Calculated properties

## C10H10AuClN2S2 (C2/c)
r²SCAN+rVV10 results
N 2p orbital occupancy per atom: 3.1
barycentre of the filled part of the N 2p band referenced to the valence band edge Ev: -6.73 eV
H 1s orbital occupancy per atom: 0.6
barycentre of the filled part of the H 1s band referenced to the valence band edge Ev: -6.83 eV
Au 5d orbital occupancy per atom: 9.6
barycentre of the filled part of the Au 5d band referenced to the valence band edge Ev: -2.62 eV

## Sc5Ir2Ga5 (Immm)
r2SCAN results
Ga 4p orbital occupancy per atom: 2.5
occupied Ga 4p band center relative to the Fermi level: -3.05 eV

## Sc2Rh5SnB2 (P4/mbm)
r2SCAN results
absorption cross section per unit volume of a small sphere in water from 400 to 700 nm: 14 μm²/μm³
absorption cross section per unit volume of a small sphere in water from 700 to 1350 nm: 5.1 μm²/μm³

## C6H12O2 (P-1)
r²SCAN+rVV10 results
atomic volume: 8.1 Å^3/atom
lab value: volume = 8.85 Å³/atom (150 K, diffraction)